Calculated properties

* Hf3ZrN4 (space group Imm2), +2% uniaxial strain along [010]: r2SCAN volume 11.8 Å³/atom
* YSc2InN4 (space group I4/mmm): r2SCAN+D3(BJ) bulk modulus 196 GPa
* ordered Mg2Si0.5Ge0.5 (space group #166), +1.6% (0001) biaxial strain: PBE strain normal to the (0001) plane -0.646 %
* antiferrodistortive SrTiO3: HSE06 calculated band gap 3.35 eV [expt.: band gap = 3.25 eV (perovskite, single crystal, 8 K, time-gated photoluminescence)]
* KAlHf2O6 (space group #38): PBE density 6.035 g/cm³, mean distance to the nearest neighbour 2.031 Å, lattice constant a 7.951 Å, lattice constant b 5.652 Å, lattice constant c 6.356 Å, mean distance from the Al site to its first shell of neighbours 1.752 Å
* MoSi4C5 (space group P3m1): PW91 (remark: doubtful: it includes the strain energy of another functional's geometry) formation energy -0.06 eV/atom
* GdFe12C6 (space group #166): PBE+U largest spin moment on one atom 6.890 μB
* Sc2PCl3 (space group #123), uniaxial [110] strain of +1.5%: PBEsol mean transverse strain -0.331 %
* Zn2SnSiO6 (space group #146), applied [0001]–[1-100] shear of +1.12%: PBE0@PBE calculated band gap 4.35 eV
* NiCuIn (space group P3m1): SevenNet-0 (machine-learned potential) volume 15.2 Å³/atom
* CdSSe4 (space group #31), uniaxial [100] strain of -1.6%: PBE+D3(BJ) volume 30.8 Å³/atom
* Tl2Te5 (space group #87): PET-OMat-S (machine-learned potential) shear modulus (Hill average) 10.54 GPa, Young's modulus (Hill average) 26.33 GPa, elastic constant C11 29.01 GPa, elastic constant C12 3.90 GPa, elastic constant C13 14.39 GPa, elastic constant C33 44.59 GPa
* CdTe, +0.75% (001) biaxial strain: PBEsol+D3 energy relative to the unstrained cell 0.388 meV/atom, mean in-plane stress, positive in tension 0.295 GPa
* Nb2CN (space group #156): PET-OMat-S (machine-learned potential) volume 11.1 Å³/atom
* Mn6Zn2BN (space group #123): MACE-MPA-0 (machine-learned potential) bulk modulus 138 GPa
* Sc2GeSiO7 (space group Cm): rigid-ion Morse (force field) volume 12.1 Å³/atom
* YCu2Ge2 (space group #139): LDA density of states within about 0.2 eV of the Fermi level 0.223 states/eV per atom
* SrPbTi2O6 (space group #25): r2SCAN lowest optical phonon at the zone centre (negative if imaginary) 68.34 cm⁻¹, mean electronic relative permittivity 5.798, long-wavelength refractive index (mean over directions) 2.408 [expt.: Pb0.5Sr0.5TiO3 (alloy): refractive index = 2.27 (film, at 532 nm)]
* HAsTe3 (space group R-3): vdW-DF-cx volume 23.9 Å³/atom
* GaAlNP (space group #8), +0.8% (001) biaxial strain: PBEsol energy relative to the unstrained cell 1.132 meV/atom, mean in-plane stress, positive in tension 1.558 GPa
* LuMnCo (space group #74): SevenNet-0 (machine-learned potential) (remark: not the ground state) bulk modulus 84 GPa
* ZrTi2GeO8 (space group #8), applied [100]–[010] shear of +4.5%: rigid-ion Morse (force field) energy relative to the unstrained cell 3.920 meV/atom, shear stress 2.352 GPa
* ordered Hf0.5Zr0.5S2, two-dimensional (2D) nanosheet: r2SCAN+rVV10 (remark: doubtful) electron effective mass 0.48 m_e
* CdHgCl2Br2 (space group P21/m), P21/m order with 67% unlike pairs: PBE+D3(BJ) calculated band gap 2.07 eV
* ordered InSb0.5As0.5 (space group #121): PBE energy relative to the P-4m2 order with 33% unlike pairs -2.515 meV/atom
* Ni2ReSn (space group #225), lattice fixed to that of Ni2MnSn: r2SCAN magnetic moment 0.46 μB/atom
* InGaAl2N4 (space group Pm): BLYP hole mass (harmonic mean over directions) 0.522 m_e
* Co2Cu3Al2 (space group R3m): PET-OMat-S (machine-learned potential) elastic constant C44 49.86 GPa, Poisson's ratio (Hill average) 0.334, longitudinal speed of sound in a polycrystal 5.365 km/s, transverse speed of sound in a polycrystal 2.682 km/s, elastic Debye temperature 387.0 K
* ordered Sn0.125Ge0.125Si0.75 (space group #111), uniaxial [110] strain of +0.75%: PET-OMat-S (machine-learned potential) lowest optical phonon at the zone centre (negative if imaginary) 81.73 cm⁻¹
* B2 TiRu (space group #221): PBE density of states within about 0.2 eV of the Fermi level 0.261 states/eV per atom, mean Fermi velocity 7.053 10⁵ m/s, shear modulus (Hill average) 111.4 GPa, Young's modulus (Hill average) 285.5 GPa, elastic constant C11 422.2 GPa, elastic constant C12 115.5 GPa
* YGaAlN3 (space group P1): PBEsol density 4.952 g/cm³, mean distance to the nearest neighbour 1.962 Å, lattice constant a 5.809 Å, lattice constant b 5.858 Å, lattice constant c 10.33 Å
* CoIr2NiSi4 (space group #6), -1% (001) biaxial strain: PBE volume 13.3 Å³/atom